We ran PET-OMat-S (machine-learned potential) on rhombohedral Ga₃AgSn (#160) (remark: doubtful: it relaxed to a cell whose proportions differ from the given one's by over 8%) and found that its formation energy from the elements is 0.04 eV atom⁻¹.

We ran r2SCAN on Bi (P63/mmc) and found that its V/N is 31.2 Å³/atom. As measured, Bi (R-3m) has a volume of 35.38 Å³/atom (diffraction).

We ran GLLB-SC on rhombohedral YAl₃O₆ (#146) ([0001] axis strained by +2.4%, remaining dimensions unchanged) and found that its electron effective mass m* is 0.45 m0.

When orthorhombic Li₄BaMgSi₂ (#25) (biaxial ε_∥ = -1.2%, (100) plane) is calculated with PBEsol, the V/N is 20.1 Å³/atom.

When orthorhombic CdZr₂NiIn (#65) is calculated with PBE, the mass density is 7.831 g/cm³, the nearest-neighbor distance averaged over all atoms is 2.684 Å, the cell parameter a is 10.57 Å, the b is 10.88 Å, the unit cell dimension c is 3.453 Å and the average distance from the Cd site to its 9 nearest neighbors is 2.996 Å.

We ran PET-OMAD-S (machine-learned potential) on monoclinic GeSi₂O₆ (#5) ([001] axis strained by +2%, remaining dimensions unchanged) and found that its lowest optical phonon frequency at Γ (imaginary shown as negative) is 118.1 1/cm.

We ran MACE-MPA-0 (machine-learned potential) on cubic Pb₂NiWO₆ (#225) (-2% strain applied along the [001] axis) and found that its V/N is 13.0 Å³/atom.

We ran PBEsol on greenockite (CdS) and found that its mass density is 4.855 g/cm³, its nearest-neighbor distance averaged over all atoms is 2.521 Å, its cell parameter a is 4.124 Å, its unit cell dimension c is 6.710 Å and its shortest distance between cadmium and a neighbouring atom is 2.521 Å. When it is measured, the density is 4.825 g/cm³ (hexagonal (6mm), single crystal) and a = 4.136, c = 6.714 Å (hexagonal, 300 K).

When trigonal InGa₃N₄ (#156) is calculated with PBE, the cell parameter a is 3.305 Å, the unit cell dimension c is 10.83 Å, the mass density is 6.156 g/cm³, the nearest-neighbor distance averaged over all atoms is 1.986 Å, the shortest N–neighbor distance in the first coordination shell is 1.946 Å and the longest N–X distance (X = first-shell neighbor) is 2.198 Å.

When monoclinic In₄S₃Se₃ (#10) is calculated with PBE+D3(BJ), the V/N is 23.9 Å³/atom.

When monoclinic Ga₄PSb₂As (#6) (in the In₄PSb₂As lattice) is calculated with PBEsol, the computed band gap is 0.00 eV.

We ran PET-MAD-S 1.6 (machine-learned potential) on orthorhombic La₃Ge₇ (#65) and found that its formation energy from the elements is -0.60 eV atom⁻¹.

We ran MACE-MPA-0 (machine-learned potential) on trigonal Pd₆SiGe₂ (#143) (biaxial ε_∥ = +0.8%, (0001) plane) and found that its V/N is 15.2 Å³/atom.

We ran LDA on tetragonal Ba₂ZrPbO₆ (#123) and found that its lowest optical phonon frequency at Γ (imaginary shown as negative) is 76.29 1/cm.

We ran PBEsol on monoclinic Si₅C₄Ge (#8) (+2.4% biaxial strain parallel to (001), zero out-of-plane strain) and found that its nearest-neighbor distance averaged over all atoms is 1.968 Å, its shortest Ge–neighbor distance in the first coordination shell is 2.313 Å and its longest Ge–X distance (X = first-shell neighbor) is 2.321 Å.

We ran r2SCAN on rocksalt GeSe (#225) (remark: doubtful: so small a gap may close between the k-points) and found that its computed band gap is 0.04 eV. As measured, GeSe (Pnma) has a band gap of 1.08 eV (indirect).